DFT results

Al2 As1 Sb1 [P4/mmm, no. 123] was studied in HSE06 hybrid DFT, where its formation energy equals -0.1 eV atom⁻¹. Ag1 Ni2 Sn1 [P6₃/mmc, no. 194] was studied in DFT-LDA, where its formation energy equals 0.0 eV atom⁻¹. Within DFT-LDA, Hg1 I2 O2 Pb2 [C2/m, no. 12] is found to have a formation energy of -1.0 eV atom⁻¹. Within r2SCAN meta-GGA, Li2Ga [Cmcm] is found to have a formation energy of -0.3 eV atom⁻¹. Experimentally, it has a formation enthalpy of -73.8 kJ/mol, or -0.255 eV per atom (by direct reaction calorimetry).